{"formula": "tetragonal Ag2BeBr4", "sg": "I-42m", "xc": "DFT-HSE06", "calculated band gap [eV]": 3.74}
{"formula": "trigonal HfGe2O6", "sg": "P-31m", "xc": "DFT-HSE06", "calculated band gap [eV]": 5.84}
{"formula": "SnSe", "sg": "Immm", "expt.": "SnSe (orthorhombic (GeS-type, Pnma)): band gap = 0.99 eV (single crystal, 20 K, x-polarised optical absorption)", "xc": "DFT-r2SCAN", "calculated band gap [eV]": 0.00}
{"formula": "Ag2BaTe2", "sg": "Pnma", "xc": "DFT-PBE", "calculated band gap [eV]": 0.68}
{"formula": "monoclinic CaCO2(SO4)", "sg": "C2/c", "xc": "DFT-HSE06", "calculated band gap [eV]": 7.13}
{"formula": "Cd2SnS4", "sg": "Imma", "xc": "DFT-HSE06", "calculated band gap [eV]": 1.15}
{"formula": "CdGaCl4", "sg": "P-1", "xc": "DFT-HSE06", "calculated band gap [eV]": 3.71}
{"formula": "ZrOsIr4", "sg": "P4/mmm", "xc": "DFT-r2SCAN", "calculated band gap [eV]": 0.00}
{"formula": "tetragonal NaBaScP2", "sg": "I-4m2", "xc": "HSEsol", "calculated band gap [eV]": 1.17}
{"formula": "orthorhombic RbPbF3 (rubidium lead fluoride)", "sg": "Pna2_1", "xc": "r2SCAN+rVV10", "calculated band gap [eV]": 4.12}
{"formula": "monoclinic Fe2Si2O7", "sg": "C2/m", "xc": "DFT-r2SCAN", "calculated band gap [eV]": 1.86}
{"formula": "BaHfTe3", "sg": "P63/mmc", "xc": "r2SCAN+rVV10", "calculated band gap [eV]": 0.00}
{"formula": "orthorhombic Na4Ca4La2O9", "sg": "Cmmm", "xc": "DFT-r2SCAN", "calculated band gap [eV]": 2.19}
{"formula": "Cs2Au2Sn", "sg": "I-42d", "xc": "DFT-HSE06", "calculated band gap [eV]": 0.87}
{"formula": "rhombohedral SeIBr", "sg": "R3", "xc": "DFT-HSE06", "calculated band gap [eV]": 1.92}
{"formula": "Li2C2O4", "sg": "P-1", "xc": "DFT-r2SCAN", "calculated band gap [eV]": 3.80}
{"formula": "orthorhombic Ba3ZrO5", "sg": "Immm", "xc": "DFT-HSE06", "calculated band gap [eV]": 4.02}
{"formula": "hexagonal SrP", "sg": "P-62m", "xc": "DFT-HSE06", "calculated band gap [eV]": 1.14}
{"formula": "stephanite (Ag5SbS4)", "expt.": "band gap = 1.6 eV (stephanite)", "xc": "DFT-r2SCAN", "calculated band gap [eV]": 1.01}
{"formula": "orthorhombic Pb2InCl5", "sg": "Amm2", "xc": "HSEsol", "calculated band gap [eV]": 2.53}
{"formula": "triclinic MnVO4", "sg": "P-1", "xc": "DFT-PBE", "calculated band gap [eV]": 0.42}
{"formula": "CsSnI3", "sg": "Pnma", "xc": "DFT-HSE06", "calculated band gap [eV]": 1.13}
{"formula": "tetragonal K2PdBr5", "sg": "P4/mmm", "xc": "DFT-HSE06", "calculated band gap [eV]": 0.85}
{"formula": "orthorhombic ZrNiH", "sg": "Cmcm", "xc": "DFT-r2SCAN", "calculated band gap [eV]": 0.00}